Calculated properties

r2SCAN run on triclinic ordered AgTe₀.₂₅S₁.₇₅ in P1, #1, +3.6% (001) biaxial strain finished: unit-cell parameter a = 6.730 Å, unit-cell edge length b = 6.835 Å, c = 7.796 Å, mass density = 4.594 g cm⁻³, mean NN distance = 2.321 Å, shortest center-to-vertex distance in the Te coordination polyhedron = 2.354 Å
HISS run on trigonal AgCuF₆ in P312, #149 finished: maximum site-projected spin moment = 1.328 Bohr magnetons
PBEsol run on tetragonal Sr₂Se₃ in I4₁md, #109 finished: min. optical phonon freq. at Γ (imag. as negative) = 18.17 cm^-1
PBEsol run on monoclinic ZnSiAsSb in Cc, #9 finished: V/N = 24.0 Å³/atom
optB88-vdW run on trigonal SrCaCu₂Ga₂ in P-3m1, #164 finished: formation energy from the elements = -0.37 eV per atom
PBEsol run on kesterite Ag₂ZnSiS₄, uniaxial [110] strain of +1.6%, laterally clamped finished: elastic strain energy = 1.805 meV atom⁻¹, uniaxial tensile stress (negative in compression) = 1.768 GPa
M06-SX run on InAlPAs in Pmm2, +3% biaxial strain in the (001) plane finished: theoretical min. direct gap = 1.866 eV
PET-OMAD-S (machine-learned potential) run on trigonal CsK₂ScP₂O₈ in P-3m1, #164, uniaxial [11-20] strain of +2.4%, laterally clamped finished: elastic strain energy = 4.122 meV atom⁻¹, uniaxial tensile stress (negative in compression) = 3.630 GPa
PBEsol run on tetragonal Cs₂Li₂SeTe in P4mm, #99 finished: theoretical min. direct gap = 2.266 eV
optPBE-vdW run on tetragonal KRbLi₂Te₂ in P4mm, #99 finished: V/N = 31.6 Å³/atom
PET-OMat-S (machine-learned potential) run on orthorhombic Ti₆HfNb₂In₃ in Cmmm, #65, +2.4% (001) biaxial strain finished: min. optical phonon freq. at Γ (imag. as negative) = 39.84 cm^-1
r2SCAN run on tetragonal Ta₂WRu₂ in I4mm, #107, at the lattice parameters of Ta₂WMo₂ finished: electronic density of states near the Fermi level (within about 0.2 eV) = 1.294 states/eV per atom, Drude ħω_p (rms average over x, y and z) = 3.803 eV, Drude ħω_p (ab-plane component) = 3.909 eV, intraband plasma frequency ωp (E ∥ c) = 3.581 eV, ⟨ρλ⟩ (orientational average) = 9.165 10⁻¹⁶ Ω m², basal-plane ρλ = 8.695 10⁻¹⁶ Ω m²
PBEsol run on 8H-ZnS, at 6 GPa finished: V/N = 18.0 Å³/atom [measured: ZnS (8-layer polytype, P63mc) at ambient pressure: volume 19.71 Å³/atom (diffraction)]
r2SCAN run on tetragonal Ta₄AlSi in I422, #97 finished: unit-cell parameter a = 6.253 Å, c = 5.066 Å, mass density = 13.06 g cm⁻³, mean NN distance = 2.623 Å, mean separation ⟨d⟩ between silicon and its 10 closest neighbors = 2.641 Å
PBEsol run on tetragonal Cu₂AlBSe₄ in I-4, #82 finished: V/N = 18.9 Å³/atom
PET-MAD-S 1.6 (machine-learned potential) run on orthorhombic NbRu₇ in Fmm2, #42 finished: bulk modulus K = 238 GPa
SCAN+rVV10 run on BaSrTiSe4 in P21/m finished: harmonic mean of the directional hole effective masses = 0.827 m0
PET-OMat-S (machine-learned potential) run on tetragonal MgMoNi₂C in P4/mmm, #123 finished: elastic stiffness coefficient c44 = 61.92 GPa, polycrystalline Poisson's ratio ν (Hill average) = 0.294, aggregate compressional wave velocity VP = 6.596 km/s, transverse elastic wave velocity in the polycrystal = 3.562 km/s, θD from the mean sound velocity = 512.1 K
HSE06 run on tetragonal Pd₄AgAl₅ in P4/mmm, #123 finished: formation energy from the elements = -0.85 eV per atom
PET-OMat-S (machine-learned potential) run on Zn5Al2S8 in I-4m2 finished: bulk modulus K = 57 GPa
optPBE-vdW run on monoclinic NiAgO₂ in P2/m, #10 finished: V/N = 12.0 Å³/atom [measured: NiAgO2 (R-3m): volume 11.45 Å³/atom (diffraction)]
rVV10 run on monoclinic Sb₂O₃ in P2₁/c, #14 finished: V/N = 16.8 Å³/atom [measured: Sb2O3 (Fd-3m): volume 17.17 Å³/atom (diffraction)]
r2SCAN+D3(BJ)-ATM run on rhombohedral Mg₅S₂SeTe₂ in R3m, #160 finished: electron effective mass m* = 0.26 m0
PBEsol run on trigonal CdHg₃Zn₄Te₈ in P3m1, #156 finished: V/N = 31.1 Å³/atom
PBEsol run on trigonal Ta₃Ti₃CN₂ in P3m1, #156 finished: electronic density of states near the Fermi level (within about 0.2 eV) = 0.591 states/eV per atom
SevenNet-0 (machine-learned potential) run on tetragonal MnPtNi₂ in P4/mmm, #123 finished: G_Hill = 58.04 GPa, Hill-averaged Young's modulus = 151.2 GPa, elastic stiffness coefficient c11 = 177.9 GPa, elastic stiffness coefficient c12 = 118.0 GPa, elastic stiffness coefficient c13 = 92.07 GPa, elastic stiffness coefficient c33 = 190.8 GPa
r2SCAN run on rhombohedral MgHg₄S₄Se in R3m, #160 finished: mass density = 6.590 g cm⁻³, mean NN distance = 2.544 Å, unit-cell parameter a = 4.203 Å, c = 51.08 Å, Mg-site bond length averaged over the 4 nearest neighbours = 2.531 Å
PBEsol run on trigonal NbGaN₂ in P3m1, #156 finished: elastic stiffness coefficient c13 = 130.7 GPa, elastic stiffness coefficient c33 = 378.5 GPa, elastic stiffness coefficient c44 = 39.06 GPa, Drude ħω_p (rms average over x, y and z) = 3.668 eV, Drude ħω_p (ab-plane component) = 3.577 eV, intraband plasma frequency ωp (E ∥ c) = 3.844 eV
MACE-MPA-0 (machine-learned potential) run on tetragonal RuRh₂Zn in P4/mmm, #123 (remark: without LO-TO splitting) finished: highest Γ-point phonon frequency = 197 cm^-1
r2SCAN run on orthorhombic SrCaPt₂Mg in Imm2, #44 finished: formation energy from the elements = -0.87 eV per atom
PBEsol run on tetragonal ScRhCu₂ in P4/mmm, #123 finished: bulk modulus K = 156 GPa
LDA run on monoclinic RuSbAs in P2₁/c, #14 (remark: doubtful: it includes the strain energy of another functional's geometry) finished: formation energy from the elements = -0.22 eV per atom